Computed values

According to r2SCAN, a (01-11) slab of trigonal K2YO2 [No. 164] has a WF of 2.2 eV.
At the r²SCAN+rVV10 level, orthorhombic Be2CoTe3 [No. 44] shows a maximum magnetic moment on an individual atom of 2.24 μ_B, a net magnetization of 0.00 T and a FM stabilisation energy against the most favourable competing order of -100 meV per magnetic atom.
According to Boltzmann equation in PET-MAD, on a structure that the potential relaxed and DFT didn't, trigonal BiGeAsO6 [No. 149] (temperature: 300) has a mean lattice thermal conductivity κ_L at 300 K (BTE, machine learning potential) of 6.91 W m-1 K-1, a κ_L along the highest-κ_L direction (BTE, MLIP, 300 K) of 7.67 W m-1 K-1, a lattice thermal conductivity along the least conductive direction at 300 K (BTE, machine-learned potential) of 5.40 W m-1 K-1, a κ_ph anisotropy ratio (max/min, 300 K, MLFF + BTE) of 1.42, an average isotopically pure lattice thermal conductivity at 300 K (BTE, machine-learning potential) of 6.96 W m-1 K-1 and a mean frequency-normalised phonon linewidth at 300 K from MLIP-based Boltzmann transport of 1.40 %.
At the r2SCAN level, a (10-11) slab of hexagonal Ni4SiB [No. 174] (spin-restricted) shows a surface formation energy of 2.1 J m-2.
According to r²SCAN+U, CaGeN2 [P212121] has a magnetization M of 0.0 μB/atom.
In the lab, Sn (A5, I41/amd) shows a density of 7.3 g/cm³ (298 K). In the lab, Sn (I41/amd) shows a cohesive energy of 3.12 eV per atom (heats of formation). According to r²SCAN+rVV10, fcc Sn has a calculated density of 7.35 g/cm³, a cohesive energy of 3.28 eV/atom and a DOS at the Fermi level of 0.501 per eV per atom.
According to PBEsol, cubic HfZr6TaN8 [No. 225] has an atomic volume of 12 Å³/atom.
According to r2SCAN, monoclinic TlBaMg3V3O12 [No. 15] has an enthalpy of formation of -2.7 eV/atom.
At the r²SCAN, with independent particles level, hexagonal Zr3Ta2Si3O [No. 193] shows a k_film(193 nm) of 2.09, a refractive index n of the film at 193 nm of 2.16 and a film thickness required to reach an optical density of 3 at 193 nm of 50 nm.
At the isotropic Eliashberg theory in r²SCAN level, tetragonal Nb5BeZn2 [No. 140] (spin-orbit: if heavy) shows a T_c (isotropic Migdal–Eliashberg) of 3.8 K.
As measured, SiO2 (P42/mnm) has a thermal conductivity of 80 W/(m K) (single crystal, 295 K, time-domain thermoreflectance). At the r2SCAN level, stishovite (SiO2) [P42/mnm] (temperature: 300) shows a phonon thermal conductivity along the c axis at 300 K from r2SCAN Boltzmann transport calculations of 119.55 W m-1 K-1.
At the r²SCAN+U level, Lu2Cu3GaO6 [P63/mcm] shows a calculated density of 7.35 g/cm³.
At the HSE06 level, tetragonal AlTaO4 [No. 88] shows a computed band gap E_g of 5.3 eV.
At the Boltzmann equation in PET-MAD, on a structure that the potential relaxed and DFT didn't level, orthorhombic TiTaIrPtSi2 [No. 25] (temperature: 300) shows a fractional contribution of the wave-like channel to κ_ph at T = 300 K from the BTE using a machine-learning potential (MLP) of 0.17 %, a MLIP-BTE ratio of four-phonon to total scattering for heat-conducting modes at T = 300 K of 3.1 %, a Λ at κ_cum/κ_L = 0.5 (MLP-based phonon BTE, 300 K) of 206.5 nm, a κ_lat (a axis, 300 K, MLIP-BTE) of 35.22 W m-1 K-1, a κ_ph,b (300 K, MLIP + BTE) of 33.78 W m-1 K-1 and a c-axis lattice thermal conductivity at 300 K from the Boltzmann transport equation with a machine-learned potential of 30.75 W m-1 K-1.
According to r²SCANh, triclinic Ti5V2O13 [No. 2] has a computed band gap E_g of 1.6 eV.
At the r²SCAN+U+rVV10 level, monoclinic Pb2Mn3Se3Br4 [No. 12] shows an atomic volume of 26 Å³/atom.
According to r2SCAN, monoclinic HoRh3O6 [No. 12] has a calculated density of 7.70 g/cm³ and an energy above the convex hull of competing phases of 65 meV per atom.
At the r2SCAN level, rhombohedral CoNi4Zn2Si8 [No. 166] shows a compression modulus of 165 GPa.
According to r2SCAN, hexagonal LiAgGe [No. 194] (spin-orbit: if heavy) has a logarithmic average phonon frequency ω_log in r2SCAN, including any spin-orbit correction of 7.1 meV, a clean-limit λ_L (r2SCAN, SOC-corrected where applicable) of 42 nm, an intrinsic coherence length ξ_0 (r²SCAN, SOC-corrected where applicable) of 201 nm, a r2SCAN Fermi-surface spread of the superconducting gap Δ_k, including any spin-orbit correction of 55 % and a r2SCAN λ⟨ω²⟩ with spin-orbit correction where applied of 124 meV².
According to r²SCAN+rVV10, orthorhombic Cd2GaAsS2 [No. 36] has a magnetization M of 0.0 μB/atom.
According to a learned potential, on a structure that the potential relaxed and DFT didn't, orthorhombic CrSiB [No. 63] has a MLIP-relaxed volume (no DFT relaxation) of 9.48 Å³/atom, a MLIP formation energy (MLIP-relaxed structure, no DFT relaxation) of -0.217 eV/atom and a ΔE_MLIP vs. competing phases (MLIP-relaxed, not DFT-relaxed) of 99 meV per atom.
According to r2SCAN, hexagonal MgAlB4 [No. 191] has a calculated density of 2.95 g/cm³, an energy above the convex hull of competing phases of -29 meV per atom, a cohesive energy of 5.19 eV/atom and a DOS at the Fermi level of 0.10 per eV per atom.
According to HSE06, Tm2SnS5 [Imm2] (remark: 4f levels left out) has a computed direct band gap of 2.57 eV.
According to r2SCAN, rhombohedral ThOs4As9P3 [No. 146] has a G of 110 GPa and a Young's modulus E of 266 GPa.